DFT results

MgMoN2 (P6_3/mmc, #194), -0.8% strain applied along the [11-20] axis / PBEsol / energy difference ΔE with respect to the unstrained lattice 1.073 meV atom⁻¹ / σ (uniaxial, tension positive) -4.170 GPa
brownmillerite Sr2In2O5, -1% strain applied along the [001] axis / HISS / theoretical band gap 3.0 eV
Cl (Cmce, #64), external pressure of 8 GPa / r²SCAN+D3(BJ) / theoretical band gap 2.4 eV
BaNiO3 (P6_3mc, #186), -1.5% strain applied along the [11-20] axis / PBEsol / volume 13 Å³/atom; vs experimental value: unstrained BaNiO3 (P63mc): volume = 13.20 Å³/atom (diffraction)